Simulation summary

Calculations on Al3Ga2P2As3 [Cm] with SevenNet-0 (machine-learned potential) yield a formation energy of -0.49 eV per atom. Calculations on cubic ReK2Cl6 with HSE06 (remark: not the ground state) yield a calculated band gap of 2.83 eV. Calculations on monoclinic Al4CuCo2 [C2/m, monoclinic] with r2SCAN yield a volume of 13.5 Å³ per atom. Calculations on SnGeSi4 [Cm] with MS1 yield a calculated smallest direct gap of 1.054 eV. Calculations on cubic InBa [Pm-3m, cubic] with HSE06 yield a formation energy of -0.44 eV per atom. Calculations on rhombohedral Al4CuCo2Ni [R-3m, rhombohedral] with r2SCAN yield a volume of 11.8 Å³ per atom. Calculations on cubic Mn4WHf [F-43m, cubic] with PBEsol yield a density of states within about 0.2 eV of the Fermi level of 1.604 states/eV per atom. With r2SCAN, we obtain for hexagonal VSe [P63/mmc, hexagonal] (+2.4% biaxial strain in the (10-10) plane) (remark: not the ground state; doubtful) an energy relative to the unstrained cell of 9.585 meV/atom. Calculations on trigonal Ga3InP3Sb [P3m1, trigonal] with r2SCAN yield a calculated band gap of 0.00 eV. With PBEsol+D3(BJ), we obtain for Ga3Se2S [P3m1] (+0.75% biaxial strain in the (0001) plane) a volume of 22.4 Å³ per atom. With PET-OMat-S (machine-learned potential), we obtain for orthorhombic CdCu2GeSe2Te2 [Fmm2, orthorhombic] a volume of 26.6 Å³ per atom. Calculations on rhombohedral AsP3 [R3m, rhombohedral] (-1.5% biaxial strain in the (0001) plane) with HSE06+D3(BJ) yield a density of states within about 0.2 eV of the Fermi level of 0.063 states/eV per atom. With BEEF-vdW, we obtain for rhombohedral Ag3Rh2 [R-3m, rhombohedral] (at 4 GPa) a volume of 16.1 Å³ per atom. Calculations on TlSe-type GaInTe2 (-3% biaxial strain in the (100) plane, other dimensions held) with MACE-MPA-0 (machine-learned potential) yield an energy relative to the unstrained cell of 12.78 meV/atom and a mean in-plane stress, positive in tension of -2.339 GPa. With PET-OMat-S+D3(BJ) (machine-learned potential), we obtain for monoclinic Al3GaInY2Sb7 [Cm, monoclinic] a shear modulus (Hill average) of 15.14 GPa, a Young's modulus (Hill average) of 40.34 GPa, a Poisson's ratio (Hill average) of 0.332, a longitudinal speed of sound in a polycrystal of 3.379 km/s, a transverse speed of sound in a polycrystal of 1.694 km/s and an elastic Debye temperature of 183.9 K. Calculations on Cs2BaPb2Te4 [C2/m] with HSE12 yield a calculated smallest direct gap of 1.603 eV. With SevenNet-0 (machine-learned potential), we obtain for orthorhombic HgAg2GeS2Se2 [Fmm2, orthorhombic] a shear modulus (Hill average) of 9.85 GPa, a Young's modulus (Hill average) of 27.53 GPa, a Poisson's ratio (Hill average) of 0.398, a longitudinal speed of sound in a polycrystal of 3.191 km/s, a transverse speed of sound in a polycrystal of 1.312 km/s and an elastic Debye temperature of 149.6 K. With SevenNet-l3i5+D3(BJ) (machine-learned potential), we obtain for CaSiF6 [R-3] (+2% uniaxial strain along [0001], other dimensions held) an energy relative to the unstrained cell of 0.892 meV/atom and a uniaxial stress, positive in tension of 1.070 GPa. With HLE17, we obtain for triclinic C7H8O2Te [P-1, triclinic] (at 4 GPa) (remark: doubtful) a hole mass (harmonic mean over directions) of 1.810 m_e. Calculations on cubic SnPd2Mn [Fm-3m, cubic] with r2SCAN yield a magnetic moment of 1.10 μB per atom. Experiment gives it a saturation moment per atom of 1.05 μB (ground state). Calculations on cubic AlCu [Pm-3m, cubic] with r2SCAN yield a volume of 12.9 Å³ per atom. In the lab, AlCu (C2/m) shows a volume of 14.03 Å³/atom (diffraction). With PET-MAD-S 1.6 (machine-learned potential), we obtain for tetragonal Al4Ta2Sc [I4/mmm, tetragonal] a formation energy of -0.40 eV per atom. Calculations on Sr2ZrPt3Sb4 [P-4m2] with r2SCAN (remark: without LO-TO splitting) yield a highest zone-center phonon of 218 cm⁻¹. Calculations on hexagonal NiCN2 [P63/mmc, hexagonal] (on the lattice of PbCN2) with PBEsol+DMFT yield a largest lasting moment of a d shell in the paramagnet of 0.809 μB, a largest instantaneous moment of a d shell of 1.048 μB and a mass enhancement of the quasiparticles of 1.739.